Computed values

Experimentally, PbO (P4/nmm) has a static permittivity of 25.9 (tetragonal). At the HSE06 level, PbO in P4/nmm shows a static εr of 13.6.
In the lab, CaGa2O4 (phase not stated) shows a static permittivity of 10.6 (ceramic, microwave frequency, sintered at 1275 C). At the PBEsol level, calcium gallate (CaGa2O4) in Pna21, No. 33 shows a static εr of 12.6.
Experimentally, LiNbO3 (R3c) has a static permittivity of 28 (single crystal, along polar axis). At the PBE level, ferroelectric lithium niobate shows a static εr of 36.6.
In experiments on Gd2CuO4 (I4/mmm), the static permittivity is 13.5 (single crystal, in the basal plane, 300 K, infrared reflectance). At the r2SCAN+D3, with PBEsol+U's ε∞ level, gadolinium cuprate (Gd2CuO4) in I4/mmm, No. 139 shows a static εr of 19.4.
As measured, MgAl2O4 (Fd-3m) has a static permittivity of 8.4 (spinel, single crystal, 298 K, at 1 MHz). According to r2SCAN0, normal spinel magnesium aluminate has a static εr of 7.6.
When GaP (F-43m) is measured, the static permittivity is 11.1 (zincblende, 300 K). At the B3LYP level, gallium phosphide (GaP) shows a static εr of 11.5.
According to B3LYP, bismuth telluroiodide (BiTeI) in P3m1, No. 156 (remark: it relaxed far from the starting structure) has a static εr of 21.5.
Experiment gives MgWO4 (P2/c) a static permittivity of 18 (298 K, eps22 component, 5-500 kHz). At the PBEsol level, wolframite-type magnesium tungstate shows a static εr of 13.8.